Calculated properties

Within r²SCAN, CuMn₃S₄Tl (Cmme, orthorhombic) is found to have a magnetic moment of 0.00 μB per atom. Within HSE06, aluminium phosphate (AlPO₄) (P3̄, trigonal) is found to have a computed band gap of 7.58 eV. In the lab, AlPO4 (phase not stated) shows an optical gap of 8.1 eV. Within r²SCAN, ZrRuGe (P4/nmm) is found to have a formation energy of -0.72 eV per atom. Within r²SCAN, SrBr2 (C2/m) is found to have a volume of 35.6 Å³ per atom. In experiments on SrBr2 (P4/n), the volume is 32.22 Å³/atom (diffraction).